Calculated properties

| Formula | Symmetry | Functional | Incompressibility [GPa] | measured |
|---|---|---|---|---|
| CaMg2Bi2 | P-3m1 | WC | 39 | bulk modulus = 36 GPa (resonant ultrasound spectroscopy) |
| rock-salt LuS | Fm-3m | SevenNet-l3i5 (machine-learned potential) | 99 | - |
| rock-salt cuprous chloride | - | DFT (PBEsol) | 73 | CuCl (sphalerite, F-43m): bulk modulus = 39.3 GPa |
| B6P5As | Cm | PET-OMAD-S (machine-learned potential) | 155 | - |
| GaBAs2 | P-4m2 | PET-OMAD-S (machine-learned potential) | 92 | - |
| AlB3P4 | P-43m | MACE-MPA-0 (machine-learned potential) | 111 | - |
| WMoSe4 | P-6m2 | rev-vdW-DF2 | 50 | - |
| B2 ZrZn | - | optB88-vdW | 106 | - |